{"formula": "Ba2ZrTiO6", "sg": "Fm-3m", "xc": "PBE", "remark": "without LO-TO splitting", "highest zone-center phonon frequency [cm⁻¹]": 750}
{"formula": "ordered HgS0.5Se0.5", "sg": "P-4m2, No. 115", "case": "uniaxial [001] strain of +1%", "xc": "Stillinger-Weber (force field)", "remark": "without LO-TO splitting", "highest zone-center phonon frequency [cm⁻¹]": 337}
{"formula": "4H-Ge", "sg": "P6_3/mmc, No. 194", "case": "+0.75% (0001) biaxial strain", "xc": "GFN1-xTB (tight binding)", "remark": "without LO-TO splitting", "highest zone-center phonon frequency [cm⁻¹]": 223, "measured": "Ge (Fd-3m): highest zone-centre phonon 300 cm⁻¹ (at room temperature, by Raman spectroscopy, on intrinsic Ge)"}
{"formula": "KNbO2S", "sg": "P4mm", "case": "+4.5% biaxial strain in the (001) plane", "xc": "PBE", "remark": "without LO-TO splitting", "highest zone-center phonon frequency [cm⁻¹]": 456}
{"formula": "tetragonal PbTiO3", "sg": "P4mm", "xc": "PBEsol", "remark": "without LO-TO splitting", "highest zone-center phonon frequency [cm⁻¹]": 659, "measured": "highest zone-centre phonon 794 cm⁻¹ (tetragonal, single crystal, A1(LO3) mode, Raman)"}
{"formula": "TaTiGeSi3", "sg": "C2", "xc": "PET-MAD-S 1.6 (machine-learned potential)", "remark": "without LO-TO splitting", "highest zone-center phonon frequency [cm⁻¹]": 391}
{"formula": "hexagonal Ag2O", "sg": "P-3m1, No. 164", "xc": "PBEsol", "remark": "without LO-TO splitting", "highest zone-center phonon frequency [cm⁻¹]": 329, "measured": "Ag2O (Pn-3m): highest zone-centre phonon 540 cm⁻¹ (powder, 300 K, far-infrared absorption)"}
{"formula": "RuNi3Ge2Si2", "sg": "Pm, No. 6", "xc": "PET-OMat-S (machine-learned potential)", "remark": "without LO-TO splitting", "highest zone-center phonon frequency [cm⁻¹]": 378}
{"formula": "beta-InSe", "case": "-1.5% (0001) biaxial strain", "xc": "r²SCAN+D3(BJ)-ATM", "remark": "without LO-TO splitting", "highest zone-center phonon frequency [cm⁻¹]": 234, "measured": "unstrained InSe (P63/mmc): highest zone-centre phonon 227 cm⁻¹ (micro-Raman at room temperature)"}
{"formula": "rubidium cadmium antimonide RbCdSb", "sg": "P4/nmm, No. 129", "case": "+2.4% (001) biaxial strain", "xc": "PBEsol", "remark": "without LO-TO splitting", "highest zone-center phonon frequency [cm⁻¹]": 134}
{"formula": "LiInTa2N4", "sg": "I-4m2", "xc": "PET-MAD-S 1.6 (machine-learned potential)", "remark": "without LO-TO splitting", "highest zone-center phonon frequency [cm⁻¹]": 638}
{"formula": "potassium lutetium silver antimonide KLuAg8Sb4", "sg": "C2/m, No. 12", "xc": "PET-OMAD-S (machine-learned potential)", "remark": "without LO-TO splitting", "highest zone-center phonon frequency [cm⁻¹]": 186}
{"formula": "Al2AsSb", "sg": "R3m", "case": "+1.6% biaxial strain in the (10-10) plane", "xc": "revPBE+D3(BJ)", "remark": "without LO-TO splitting", "highest zone-center phonon frequency [cm⁻¹]": 364}
{"formula": "cubic PbHfO3", "sg": "Pm-3m, No. 221", "xc": "RPBE", "remark": "without LO-TO splitting", "highest zone-center phonon frequency [cm⁻¹]": 528}
{"formula": "ordered Mg0.5Zn0.5O", "sg": "R-3m, No. 166", "case": "-1.5% equibiaxial strain in (0001), other strain components zero", "xc": "rigid-ion Morse (force field)", "remark": "without LO-TO splitting", "highest zone-center phonon frequency [cm⁻¹]": 734}
{"formula": "nickel oxide NiO", "sg": "P4_2/mmc, No. 131", "case": "uniaxial [100] strain of +1%", "xc": "PBEsol", "remark": "without LO-TO splitting", "highest zone-center phonon frequency [cm⁻¹]": 674, "measured": "unstrained NiO (R-3m): highest zone-centre phonon 398.6 cm⁻¹ (295 K, infrared reflectivity)"}